Calculated properties

Within PBE, the (010) surface of FeNiB2 (Pmn21) (5.2 Å film) (remark: doubtful) is found to have a calculated bandgap of 0.0 eV. Within PBEsol, a Ge$_{\mathrm{P}}$ center (next to 2 Cd and 2 Ta) in TaGaCd$_2$P$_4$ (Pmm2) (1 out of 16) (remark: doubtful: the moment doesn't fit the electron count, so bands are partly filled on this k-mesh) is found to have a net spin magnetic moment per cell of 0.720 μ_B and a largest local magnetic moment (spin contribution) of 0.072 μ_B. Pd substituting for Ni in TiNiSi2 (P4/mmm) (1 in 8) was studied in PBE, where its lattice parameter a equals 3.840 Å, its lattice parameter c equals 3.538 Å, its mean distance between the dopant and its 12 nearest neighbours equals 2.713 Å and its ΔV/V (per-atom volumes) equals 1.549 %. Within HSE06@PBE, a (1 0 0)-oriented HfGeO$_4$ surface (Cmmm) (13.1 Å thick film) is found to have a calculated bandgap of 2.7 eV. Within PBEsol, the (100) surface of ThCo2Sn2 (P4/nmm) (6.6 Å film) is found to have a total magnetic moment per atom of 0.1 μB/atom. a (11$\bar{2}$0)-oriented VTaC surface (P3m1) (6.0 Å thick film) was studied in PBEsol, where its DOS within ~0.2 eV of E$_F$ equals 1.003 states/eV per atom. A neutral V$_{\mathrm{Zn}}$ center (site 3 of 4) in Zn$_4$CdMgO$_6$ (Cm) (36-atom supercell, elemental reference states) was studied in PW91 (remark: doubtful: it includes the strain energy of another functional's geometry), where its E$_f$ equals 5.9 eV. A Bi$_{\mathrm{Ge}}$ center (site 1 of 2) in ordered TiGe$_{0.5}$Si$_{1.5}$ (P2) (1 out of 6) was studied in r2SCAN, where its substitution energy equals 2.0 eV. Within r²SCAN+D3(BJ), wurtzite MgSe is found to have a calculated bandgap of 3.3 eV. In experiments on MgSe (zinc blende, F-43m), the band gap is 4.05 eV (300 K). The (10-10) surface of WMo2 (P-3m1) (15.3 Å film) was studied in MACE-MPA-0 (machine-learned potential), where its surface energy equals 3.1 J m⁻². A neutral Te$_{\mathrm{Sb}}$ center in BiSnSbTe$_4$ (R3m) (28-atom host supercell) was studied in rev-vdW-DF2, where its mean radial displacement of the defect's first coordination shell (positive outward) equals 0.029 Å and its displacement d$_{max}$ of the most displaced host atom equals 0.079 Å. Within PET-OMAD-S (machine-learned potential), a (11$\bar{2}$0)-oriented ordered In$_{0.8}$Al$_{0.2}$As surface (R3m) (6.5 Å thick film) is found to have a surface energy of 0.6 J m⁻². a (1 1 0)-oriented Sn$_4$Au surface (Ccce) (11.4 Å thick film) was studied in LDA, where its average nearest-neighbor distance equals 2.771 Å, its slab thickness between the outermost nuclei equals 10.33 Å and its smallest interatomic separation equals 2.715 Å. a (1 0 0)-oriented NiCoSi$_4$ surface (P4/nmm) (5.6 Å thick film) was studied in PET-OMat-S (machine-learned potential), where its surface energy equals 1.5 J m⁻². a (1 0 0)-oriented ordered Sc$_{0.6}$In$_{0.4}$N surface (C2/m) (13.8 Å thick film) was studied in PBEsol, where its surface energy equals 2.5 J m⁻². SnSeS (Imma) was studied in r2SCAN, where its formation enthalpy equals -0.5 eV/atom. Within PBEsol, a (0 0 1)-oriented Pd$_3$B surface (Pnma) (9.7 Å thick film) is found to have an average nearest-neighbor distance of 2.095 Å, a slab thickness between the outermost nuclei of 7.944 Å and a smallest interatomic separation of 2.019 Å. a (0 0 1)-oriented Bi$_2$Se$_3$ surface (Pnma) (11.4 Å thick film) was studied in PBEsol, where its E$_{vac}$ − E$_{CBM}$ equals 4.3 eV. Within PBE, a (1 1 0)-oriented TaAlO$_4$ surface (I4$_1$md) (6.9 Å thick film) is found to have an average nearest-neighbor distance of 1.883 Å, a slab thickness between the outermost nuclei of 6.551 Å and a smallest interatomic separation of 1.859 Å. HfSnGe2O8 (P2/m) was studied in PBEsol, where its hole conductivity effective mass (directional harmonic mean) equals 1.472 m0 and its mixing enthalpy with respect to P2/m HfSn$_3$O$_8$ and P2/m HfGe$_3$O$_8$ equals 25.04 meV/atom. a (1 1 0)-oriented rocksalt TiC surface (Fm$\bar{3}$m) (6.1 Å thick film) was studied in PBEsol, where its DOS within ~0.2 eV of E$_F$ equals 0.241 states/eV per atom. Within r2SCAN, an In$_{\mathrm{Si}}$ center (site 1 of 2) in ordered Hf$_{0.5}$Ti$_{0.5}$SiC$_2$ (P3m1) (1 out of 8) (remark: doubtful: it includes the strain energy of another functional's geometry) is found to have a substitution energy of 2.7 eV. Within PET-OMAD-S (machine-learned potential), ordered In$_{0.2}$Ga$_{0.4}$Al$_{0.4}$As (I$\bar{4}$m2) is found to have a formation enthalpy of -0.3 eV/atom. Within PBEsol, Mn$_2$Ba$_2$OSe$_2$F$_2$ (I4/mmm) is found to have a lattice parameter a of 4.225 Å, a lattice parameter c of 19.41 Å, a density of 5.719 g/cc, an average nearest-neighbor distance of 2.482 Å and a smallest interatomic separation of 2.112 Å. In experiments on it, a = 4.276, c = 19.592 Å (powder, 295 K, X-ray Rietveld refinement).